DFT results

1. Hf2ZrWN4 (Pmm2): r2SCAN meta-GGA bulk resistivity at room temperature 47.8 μΩ-cm
2. Li2MgGeS2Se2 (C2): GGA-PBEsol G_VRH 15.60 GPa, Young's modulus (Voigt–Reuss–Hill average) 41.41 GPa, Poisson's ratio (Voigt–Reuss–Hill average) 0.327, longitudinal wave speed c_L in a polycrystal 4.391 km/s, polycrystalline transverse sound velocity 2.224 km/s
3. silver bismuth sulfide (Ag3BiS4) (I-42m, tetragonal): PET-OMAD-S (machine-learned potential) c44 15.64 GPa, Poisson's ratio (Voigt–Reuss–Hill average) 0.423, longitudinal wave speed c_L in a polycrystal 3.571 km/s, polycrystalline transverse sound velocity 1.304 km/s, Debye temperature from elastic constants 152.8 K
4. Cs2BaMgI2Br4 (I4/mmm): GGA-PBEsol electron effective mass 0.30 mₑ
5. rubidium yttrium selenide (RbYSe2) (R-3m, rhombohedral): SevenNet-l3i5 (machine-learned potential) volume per atom 31.4 Å^3/atom
6. IO5Sr2 (C2, monoclinic): r2SCAN meta-GGA mean density of states in a window of roughly ±0.2 eV centred on E_F 0.435 states/eV per atom
7. zinc sulphide (P6_3mc, hexagonal): GGA-PBEsol volume per atom 19.2 Å^3/atom; vs experiment: ZnS (16-layer polytype, P63mc): volume 19.78 Å³/atom (diffraction)
8. Zr2N2Te (P63/mmc): PET-MAD-S 1.6 (machine-learned potential) lowest Γ-point phonon frequency excluding acoustic modes (imaginary reported as negative) 62.96 cm^-1
9. Sr2Pd2Mn2Si3Ge (C2): HSE06 hybrid DFT theoretical bandgap energy 0.00 eV
10. chalcopyrite BeGeN2: MACE-MPA-0 (machine-learned potential) volume per atom 9.5 Å^3/atom
11. intermetallic LaMgAg2In2 (P-3m1, trigonal): PET-MAD-S 1.6 (machine-learned potential) volume per atom 23.4 Å^3/atom
12. intermetallic NiSn2 (Fm-3m, cubic): DFT-LDA compression modulus 103 GPa
13. intermetallic Ti3Mo3PdAl (R3, rhombohedral): EAM (force field) (remark: without LO-TO splitting) top zone-centre optical mode 369 cm^-1
14. intermetallic CaCu (R-3m, rhombohedral): rSCAN (remark: doubtful) ⟨v_F⟩ 5.356 10⁵ m/s
15. Rb2KTlI4 (P2/m): r2SCAN meta-GGA lowest Γ-point phonon frequency excluding acoustic modes (imaginary reported as negative) 23.41 cm^-1
16. PtSSe3Ti (P3m1, trigonal): r2SCAN+rVV10 lattice parameter along the a axis 3.591 angstrom, c-axis lattice parameter 11.42 angstrom, density 6.668 g/cm^3, mean nearest-neighbor separation 2.496 angstrom
17. ordered MgTe0.75S0.25 (Cm, monoclinic): GGA-PBEsol ε_∞ (isotropic average) 5.400, static refractive index n(0) averaged over directions 2.324
18. GePt3Si2Zr3 (Imm2, orthorhombic): r2SCAN meta-GGA volume per atom 19.2 Å^3/atom
19. Bi4SeTe5 (R-3m): rVV10 formation energy per atom -0.26 eV/atom
20. intermetallic Ta2ZnGa3 (R-3m, rhombohedral): r2SCAN meta-GGA formation energy per atom -0.15 eV/atom
21. Cu2GeLaSi (I4mm, tetragonal): PET-OMat-S (machine-learned potential) formation energy per atom -0.58 eV/atom
22. ordered Cd0.5Zn0.5S0.75Se0.25 (Pm, monoclinic): GGA-PBEsol volume per atom 22.6 Å^3/atom
23. Ga3AlP2As2 (Pmm2), at 1.5 GPa: GGA-PBEsol volume per atom 21.0 Å^3/atom
24. potassium lutetium telluride (KLuTe2) (R-3m, rhombohedral): HSE06 hybrid DFT theoretical bandgap energy 1.94 eV
25. CaCuTeF (P4/nmm): GGA-PBEsol Debye temperature from elastic constants 220.0 K
26. GaAlNP (P3m1), on the lattice of GaAlNAs: SevenNet-l3i5 (machine-learned potential) lowest Γ-point phonon frequency excluding acoustic modes (imaginary reported as negative) 67.45 cm^-1
27. scandium indium sulfide (ScInS2) (R-3m, rhombohedral): MACE-MPA-0 (machine-learned potential) formation energy per atom -1.31 eV/atom
28. sodium hafnium arsenide (Na2HfAs2) (P-3m1, trigonal): r2SCAN meta-GGA theoretical E_g^dir 0.803 eV
29. ordered Mg0.25Cd0.75Te (P3m1, trigonal): r2SCAN meta-GGA theoretical bandgap energy 1.50 eV
30. CsSbF6 (Fm-3m): DD-PBE0 theoretical bandgap energy 13.23 eV
31. intermetallic SrHgSn (P6_3mc, hexagonal), +1% uniaxial strain along [0001]: r2SCAN meta-GGA volume per atom 29.5 Å^3/atom
32. yttrium zirconium nitride (YZr2N3) (I4/mmm, tetragonal): GGA-PBEsol basal-plane resistivity due to electron-phonon scattering at 300 K 16.83 μΩ-cm, phonon-induced electrical resistivity in the c direction at 300 K 19.45 μΩ-cm, dimensionless electron–phonon coupling λ_el-ph 0.596, average distance an electron travels between collisions at 300 K 6.369 nm